Ag7Cr2F9 (P-3) by r²SCAN → largest atomic magnetic moment 2.33 μ_B, magnetic polarization J 0.00 T, absolute DOS spin polarization at EF 0.0 %, lowest energy among non-FM spin configurations, referenced to FM -25 meV per magnetic atom
RbV2F6 (Fm-3m) by r2SCAN+U → largest atomic magnetic moment 2.12 μ_B, magnetic polarization J 0.00 T, lowest energy among non-FM spin configurations, referenced to FM -8.3 meV per magnetic atom
KTl2PdCl5 (P4/mmm) by HSE → largest atomic magnetic moment 1.07 μ_B, magnetic polarization J 0.00 T
EuPd (Cmcm) by r²SCAN → largest atomic magnetic moment 6.77 μ_B, magnetic polarization J 1.64 T, absolute DOS spin polarization at EF 87 %, lowest energy among non-FM spin configurations, referenced to FM 0.0 meV per magnetic atom
Mn4Cu2CdP4 (Pmm2) by r²SCAN → largest atomic magnetic moment 3.79 μ_B, magnetic polarization J 0.00 T, absolute DOS spin polarization at EF 94 %, lowest energy among non-FM spin configurations, referenced to FM -415 meV per magnetic atom
LiMnO2 (Cmc21) by r2SCAN+U+rVV10 → largest atomic magnetic moment 3.28 μ_B, magnetic polarization J 0.00 T, lowest energy among non-FM spin configurations, referenced to FM -62 meV per magnetic atom [measured: LiMnO2 (Pmmn): ordered moment = 3.69 μB (for Mn, at 11 K, by neutron diffraction, on a powder)]
Mn2FeWO6 (P1) by r2SCAN+U → largest atomic magnetic moment 4.17 μ_B, magnetic polarization J 0.00 T, lowest energy among non-FM spin configurations, referenced to FM -27 meV per magnetic atom
Ba2Zn2GaGe (P-6m2) by r²SCAN → largest atomic magnetic moment 0.06 μ_B, magnetic polarization J 0.02 T, absolute DOS spin polarization at EF 30 %, lowest energy among non-FM spin configurations, referenced to FM 16 meV per magnetic atom
brownmillerite Sr2CoGaO5 (Pnma) by r2SCAN+U → largest atomic magnetic moment 2.84 μ_B, magnetic polarization J 0.00 T
Mn3Fe3O8 (R-3m) by r²SCAN → largest atomic magnetic moment 3.85 μ_B, magnetic polarization J 0.70 T, absolute DOS spin polarization at EF 96 %, lowest energy among non-FM spin configurations, referenced to FM -363 meV per magnetic atom
CoMn2HF5 (P2/m) by r2SCAN+U (remark: the magnetic order is undecided) → largest atomic magnetic moment 4.24 μ_B, magnetic polarization J 0.74 T, lowest energy among non-FM spin configurations, referenced to FM -29 meV per magnetic atom
Mn2Rh2B (P4/mmm) by r²SCAN → largest atomic magnetic moment 4.36 μ_B, magnetic polarization J 0.17 T, absolute DOS spin polarization at EF 76 %, lowest energy among non-FM spin configurations, referenced to FM -194 meV per magnetic atom
NaV2O5 (Cmcm) by r2SCAN+U → largest atomic magnetic moment 0.39 μ_B, magnetic polarization J 0.00 T, lowest energy among non-FM spin configurations, referenced to FM -6 meV per magnetic atom
Gd2Mg2Ru (I4/mmm) by r²SCAN (remark: the magnetic order is undecided) → largest atomic magnetic moment 7.14 μ_B, magnetic polarization J 1.39 T, absolute DOS spin polarization at EF 1 %, lowest energy among non-FM spin configurations, referenced to FM 0.0 meV per magnetic atom
GdCuOSe (P4/nmm) by GGA-PBE → largest atomic magnetic moment 6.77 μ_B, magnetic polarization J 0.00 T, lowest energy among non-FM spin configurations, referenced to FM -7 meV per magnetic atom
rutile-type MnF2 by r2SCAN+U+rVV10 → largest atomic magnetic moment 4.24 μ_B, magnetic polarization J 0.00 T, lowest energy among non-FM spin configurations, referenced to FM -19 meV per magnetic atom [measured: ordered moment = 5 μB (rutile, for Mn)]
Pb2TiVO6 (I4mm) by GGA-PBEsol → largest atomic magnetic moment 0.60 μ_B, magnetic polarization J 0.00 T, lowest energy among non-FM spin configurations, referenced to FM -33 meV per magnetic atom
HfTiBi (I4/mmm) by r²SCAN → largest atomic magnetic moment 0.80 μ_B, magnetic polarization J 0.00 T, absolute DOS spin polarization at EF 0.0 %, lowest energy among non-FM spin configurations, referenced to FM -16 meV per magnetic atom
MnO2 (I-4) by r2SCAN+U → largest atomic magnetic moment 3.32 μ_B, magnetic polarization J 0.81 T, lowest energy among non-FM spin configurations, referenced to FM 2 meV per magnetic atom [measured: MnO2 (rutile, P42/mnm): ordered moment = 2.34 μB (for Mn, neutron scattering)]
K3FeF6 (P21/c) by r2SCAN+U (remark: the magnetic order is undecided) → largest atomic magnetic moment 4.10 μ_B, magnetic polarization J 0.35 T, lowest energy among non-FM spin configurations, referenced to FM 0.0 meV per magnetic atom
ScCrF6 (R-3) by r2SCAN+U → largest atomic magnetic moment 2.41 μ_B, magnetic polarization J 0.00 T, lowest energy among non-FM spin configurations, referenced to FM 0.0 meV per magnetic atom
MnCrGeO6 (Pnc2) by r2SCAN+U → largest atomic magnetic moment 2.63 μ_B, magnetic polarization J 0.00 T, lowest energy among non-FM spin configurations, referenced to FM -6 meV per magnetic atom
BaCe3O4Cl4 (P4mm) by GGA-PBE → largest atomic magnetic moment 0.67 μ_B, magnetic polarization J 0.00 T, absolute DOS spin polarization at EF 0.0 %, lowest energy among non-FM spin configurations, referenced to FM -12 meV per magnetic atom
LuFeO3 (P63/mmc) by r2SCAN+rVV10 → largest atomic magnetic moment 3.72 μ_B, magnetic polarization J 0.00 T, lowest energy among non-FM spin configurations, referenced to FM -253.5 meV per magnetic atom [measured: LuFeO3 (P63cm): ordered moment = 2.84 μB (for Fe, at 6 K, by neutron diffraction, on a bulk sol-gel sample); LuFeO3 (orthorhombically distorted perovskite, Pnma): saturation magnetisation = 0.0119 T]